Zr6C5 (C2/m, monoclinic), neutral B in an interstitial position, 33-site supercell, μ_C at the C-rich limit by mBEEF (remark: doubtful: it includes the strain energy of another functional's geometry) -> E_f 0.05 eV
CdAuCsSe2 (C2/m, monoclinic), neutral antisite Cd on the Au sublattice, 30-site supercell by HSE06 -> calculated widest DOS gap near the Fermi level EF 2.096 eV, calculated E_gap (HOMO-LUMO) 0.000 eV
RuTi2 (P4/mmm, tetragonal), Au dopant on a Ru site, on 1 of 8 sublattice sites by PET-OMat-S (machine-learned potential) -> ΔE_sub 1.09 eV
SnNiMn(11-20) slab (P6_3/mmc, hexagonal), d_slab = 8.6 Å by MACE-MPA-0 (machine-learned potential) -> surface energy 1.12 J/m^2
CuBa2HgO4 (P4/mmm, tetragonal), neutral vacancy on the Hg sublattice, 32-atom cell, chemical potentials of the pure elements by PET-MAD-S 1.6 (machine-learned potential) -> E_f 1.74 eV
AuRhBa2N (P4/mmm, tetragonal) by mBEEF -> density of states N(E) averaged over approximately EF ± 0.4 eV 0.387 states/eV per atom
Al6As5N (P31m, trigonal) by SG4 -> average electron effective mass 0.13 mₑ
PdIrHf2(010) slab (Cmcm, orthorhombic), d_slab = 9.6 Å by PBEsol -> work function Φ 3.86 eV
In8Au2Ir2Ca3Sr (Cm, monoclinic) by r²SCAN -> density of states N(E) averaged over approximately EF ± 0.4 eV 0.429 states/eV per atom, mixing enthalpy with respect to Amm2 Sr2IrAuIn4 and Amm2 Ca2IrAuIn4 -0.315 meV per atom
AlCuLu(10-10) slab (P-62m, hexagonal), d_slab = 18.1 Å by HSE06 (remark: doubtful) -> density of states N(E) averaged over approximately EF ± 0.2 eV 0.423 states/eV per atom
ordered In0.625Al0.375As (Pm, monoclinic) by HISS -> calculated widest DOS gap near the Fermi level EF 1.486 eV, calculated E_gap (HOMO-LUMO) 1.486 eV
In3Y6O2 (I4/mmm, tetragonal) by MACE-MPA-0 (machine-learned potential) -> shear modulus (VRH average) 29.73 GPa, Hill-averaged Young's modulus 75.92 GPa, C11 91.22 GPa, C12 46.77 GPa, C13 31.59 GPa, C33 107.7 GPa
V8Ta3Ti (P3m1, trigonal), neutral vacancy on the vanadium sublattice (site 2 of 4), 36-atom cell, chemical potentials of the pure elements by PBEsol -> E_f 2.26 eV
Al2Ta3C (P4_132, cubic), Be dopant on an Al site, on 1 of 8 sublattice sites by PBEsol -> ΔE_sub 0.48 eV
K3Cl2I (P-3m1, trigonal) by HLE16 -> hole effective mass (harmonic mean over directions) 2.248 mₑ
ordered PbSe0.75Te0.25(110) slab (P4/mmm, tetragonal), d_slab = 12.4 Å by PBEsol -> ionization energy 4.46 eV
NiO2F (C222_1, orthorhombic), neutral vacancy on the F sublattice, 32-site supercell by PBEsol -> density of states N(E) averaged over approximately EF ± 0.4 eV 0.476 states/eV per atom, spin polarisation near the Fermi level -7.88 %, cell spin magnetic moment 3.998 Bohr magnetons, maximum local spin moment 0.870 Bohr magnetons
ZnMn2V (P4/mmm, tetragonal) by PBEsol (remark: doubtful) -> C12 121.3 GPa, C13 118.2 GPa, C33 257.1 GPa, C44 99.88 GPa, maximum local spin moment 1.880 Bohr magnetons, polycrystalline Poisson's ratio ν (Hill average) 0.269
ordered Sn0.8Ge0.2Se2 (C2/m, monoclinic), two-dimensional (2D) nanosheet, 1-layer by r²SCAN+D3(BJ)-ATM -> electron affinity 5.43 eV
cubic AlNaCs2F6(110) slab, d_slab = 9.1 Å by r²SCAN -> ionization energy 7.48 eV
GaIn5P4Sb2 (Pm, monoclinic), Sn dopant on an In site (site 1 of 5), on 1 of 10 sublattice sites by r²SCAN -> lattice constant a 7.478 angstrom, cell length b 4.303 angstrom, cell parameter along the c axis 10.46 angstrom, ⟨dNN⟩ (dopant site, 4-fold coordination) 2.611 angstrom, volume change per atom 1.201 %
GaSeF (Pnnm, orthorhombic), two-dimensional (2D) nanosheet, 2 ML by MS-B86bl -> ionization energy 7.68 eV
Ti3GeC (Cmcm), (110) surface, 12.1 Å film by HSEsol -> work function Φ 3.52 eV
SrAuBi (F-43m), neutral Bi-on-Au antisite, 24-atom cell, from the pure elements by AM05 (remark: doubtful: it includes the strain energy of another functional's geometry) -> E_f 1.71 eV
Al4CN2O (I-42m, tetragonal), neutral vacancy on the N sublattice, 40-site supercell by r²SCAN+D3(BJ) -> cell spin magnetic moment 1 Bohr magnetons, maximum local spin moment 0.022 Bohr magnetons
molybdenum trioxide-II by HISS -> calculated widest DOS gap near the Fermi level EF 3.908 eV, calculated E_gap (HOMO-LUMO) 3.908 eV [observed: MoO3 (orthorhombic alpha-MoO3, Pnma): band gap = 3.2 eV]
In8P6AsSb (Pm, monoclinic), neutral vacancy on the P sublattice (site 4 of 6), 32-site supercell by PBEsol -> calculated E_gap (HOMO-LUMO) 0.000 eV
CuHf3 (P4/mmm, tetragonal), Zr dopant on a Hf site (13-fold site), on 1 of 24 sublattice sites by r²SCAN+rVV10 -> density of states N(E) averaged over approximately EF ± 0.4 eV 0.863 states/eV per atom
Sc3InTi2Zn2N2 (Fmmm) by PBEsol -> average volume per atom 15.7 Å3/atom
3R-tungsten disulfide (R3m, rhombohedral), two-dimensional (2D) nanosheet, 2 ML by HSEsol -> calculated Eg (direct) 2.249 eV [observed: bulk WS2 (3R, R3m): smallest direct gap = 2.06 eV (77 K, A exciton transition energy, exciton binding not added)]
Pd4V3Ta (I4mm, tetragonal) by PBEsol -> density of states N(E) averaged over approximately EF ± 0.4 eV 0.938 states/eV per atom, mixing enthalpy with respect to P4/nmm TaPd and P4/nmm VPd 20.55 meV per atom
Rh2Ti2Y (I4/mmm, tetragonal), neutral antisite Ti on the Rh sublattice, 25-atom cell, chemical potentials of the pure elements by r²SCAN+SOC -> E_f 2.79 eV